Calculated properties

Q: What does HSE06 give for ordered Hg<sub>0.2</sub>Mg<sub>0.8</sub>S (space group I-4) (under uniaxial strain of +3% in the [110] direction)?
A: The computed band gap E<sub>g</sub> is 3.37 eV.

Task: estimate the PBEsol result for RuCoNi2 (space group Imm2) (-0.75% uniaxial strain along [001]).
Answer: electronic DOS in a window of about ±0.2 eV centered on the Fermi energy 1.523 states/eV per atom, mean Fermi velocity ⟨v<sub>F</sub>⟩ 2.174 10⁵ m/s, DOS spin polarization near E<sub>F</sub> -10.01 %, largest atomic spin magnetic moment 1.500 μ_B, strain energy 0.746 meV per atom and uniaxial stress σ (positive in tension) -2.280 GPa

Task: estimate the PBEsol result for aluminium niobate (space group P2<sub>1</sub>2<sub>1</sub>2) (biaxially strained by -1% in the (100) plane).
Answer: unit-cell edge length a 4.540 Å, unit-cell parameter b 4.887 Å, cell length c 5.433 Å, D<sub>calc</sub> 5.067 g cm⁻³, mean nearest-neighbor separation 1.912 Å and distance from aluminum to the closest atom in its first coordination shell 1.865 Å

Q: What does HSE06 give for PtCu<sub>5</sub> (space group P2/m)?
A: The computed band gap E<sub>g</sub> is 0.00 eV.

Q: What does HSE06+D3(BJ) give for MoW3Te8 (space group Cc) (remark: doubtful: it includes the strain energy of another functional's geometry)?
A: The E − E(Pm ordering) is -0.104 meV per atom.

Task: estimate the PBEsol result for gold (space group R-3m).
Answer: volume 17.0 A^3/atom
In the lab, Au (Fm-3m) shows a volume of 16.96 Å³/atom (diffraction).

Q: What does r2SCAN+D3(BJ) give for Hf<sub>3</sub>PtS<sub>4</sub>Te<sub>4</sub> (space group P2/m)?
A: The distance from tellurium to the closest atom in its first coordination shell is 2.844 Å and the maximum first-shell Te–neighbour separation r<sub>max</sub> is 2.945 Å.

Q: What does PBEsol give for In3GaAs3P (space group P4/mmm) (+2.4% biaxial strain in the (001) plane, other dimensions held)?
A: The computed band gap E<sub>g</sub> is 0.00 eV.